Simulation summary

formula & space group & case & method & average volume per atom [Å³ per atom] & lab value \\
\hline
NaAg₂AlCl₆ & R3, No. 146 & - & r2SCAN meta-GGA & 22.2 & - \\
RuPd$_{2}$NiSi$_{4}$ & Pm & - & MACE-MPA-0 (machine-learned potential) & 13.8 & - \\
Na3TaF8 & C2/c & at 4 GPa & DFT (PBEsol) & 11.5 & Na3TaF8 (C2/c) at ambient pressure: volume = 12.28 Å³/atom (153 K, diffraction) \\
In$_{2}$Ga$_{5}$P$_{5}$Sb$_{2}$ & R3m & - & SevenNet-0 (machine-learned potential) & 24.8 & - \\
Ba2InO3Br & P4/nmm & - & DFT (PBEsol) & 19.7 & - \\
V11Fe & Immm & - & r2SCAN+rVV10 & 12.8 & - \\
Ca$_{3}$Sc$_{2}$O$_{6}$ & I4/mmm & - & vdW-DF3-opt1 & 13.5 & - \\
2H-barium nickel trioxide & P6$_{3}$/mmc & +2% biaxial strain parallel to (11-20) & r2SCAN meta-GGA & 13.6 & unstrained BaNiO3 (P63/mmc): volume = 13.20 Å³/atom (diffraction) \\
SnGeP$_{4}$Te$_{8}$ & C2/m & - & rev-vdW-DF2 & 26.7 & - \\
Fe$_{8}$Co$_{3}$Pt$_{2}$Ni$_{3}$ & Amm2 & -0.8% biaxial strain parallel to (100) & EAM (force field) & 11.5 & - \\
BeAg₂SiS₄ & P1, No. 1 & - & r2SCAN meta-GGA & 19.2 & - \\
α-perfluoromethane & C2/c & pressurized to 6 GPa & rVV10 & 9.8 & CF4 (C2/c) at ambient pressure: volume = 13.32 Å³/atom (diffraction) \\
barium metaniobate & Pbcn & - & r2SCAN meta-GGA & 14.7 & BaNb2O6 (P21/c): volume = 13.86 Å³/atom (diffraction) \\
V$_{2}$CrRh$_{5}$ & Cm & - & PET-OMat-S (machine-learned potential) & 13.6 & - \\
WN & I41md & - & LDA+SOC & 9.9 & WN (P-6m2): volume = 10.23 Å³/atom (diffraction) \\
Li$_{2}$MoTe$_{4}$ & I-42m & - & rev-vdW-DF2 & 32.1 & - \\
SnCd$_{6}$Se$_{5}$Te$_{2}$ & R3m & - & r2SCAN meta-GGA & 31.6 & - \\
FeCo$_{6}$Ga$_{3}$ & P2$_{1}$/m & -1.5% [100] uniaxial strain & r2SCAN meta-GGA & 11.5 & - \\
SrCu$_{2}$O$_{2}$ & I4$_{1}$/amd & -1% biaxial strain parallel to (001) & r2SCAN meta-GGA & 14.5 & - \\
C$_{6}$H$_{10}$Cl$_{4}$N$_{4}$Ni & P-1 & - & PET-OMat-S+D3(BJ) (machine-learned potential) & 12.1 & - \\
CsScSe$_{2}$ & Immm & pressurized to 8 GPa & DFT (PBEsol) & 27.1 & - \\
LaHfSbO$_{6}$ & P312 & +1% biaxial strain parallel to (11-20) & MS1 & 14.6 & - \\
AgGaSe$_{2}$O$_{8}$ & C2/m & +3.6% [001] uniaxial strain & MACE-MPA-0 (machine-learned potential) & 15.5 & - \\
Cu$_{2}$CdSnSe$_{3}$Te & Aem2 & - & PET-OMAD-S (machine-learned potential) & 25.3 & - \\